Calculated properties

Compound, Space group, Case, experiment, Theory, Remark, ω_max(Γ) [1/cm]
SnSb2S2Te2, -, "two-dimensional structure, +1% in-plane biaxial strain", -, PBEsol, without LO-TO splitting, 235
ordered In0.5Ga0.5S, P-6m2, "biaxially strained by +4.5% in the (0001) plane, cell otherwise fixed", -, MACE-MPA-0+D3(BJ) (machine-learned potential), without LO-TO splitting, 294
barium monoselenide (BaSe), Fm-3m, lattice fixed to that of SrSe, unstrained BaSe (Fm-3m): highest zone-centre phonon = 100 cm⁻¹ (infrared reflection TO mode), LDA, without LO-TO splitting, 150
CdI2-type magnesium dibromide, -, biaxially strained by +1% in the (0001) plane, -, LDA, without LO-TO splitting, 303
B2 ruthenium monoaluminide, -, biaxially strained by +0.5% in the (111) plane, -, PET-MAD-S 1.6 (machine-learned potential), without LO-TO splitting, 324
RbLuAsI, R3m, at 1 GPa, -, PBEsol, without LO-TO splitting, 175
caesium cadmium fluoride (CsCdF3), Pm-3m, lattice fixed to that of CsPbF3, -, PBE, doubtful; without LO-TO splitting, 163
HfSnO4, Cmmm, biaxially strained by -2.25% in the (001) plane, -, PBEsol, without LO-TO splitting, 802
ordered Al0.75In0.25, Pm-3m, biaxially strained by -0.75% in the (111) plane, -, PBE, without LO-TO splitting, 241
delta-TiH2, Fm-3m, +2.4% uniaxial strain along [111], -, r2SCAN, without LO-TO splitting, 1364
ordered MoSe1.25Te0.75, Pm, -, -, SevenNet-0+D3(BJ) (machine-learned potential), without LO-TO splitting, 319
KMgBi, P4/nmm, under +0.75% shear between [100] and [001], -, PET-OMAD-S (machine-learned potential), without LO-TO splitting, 240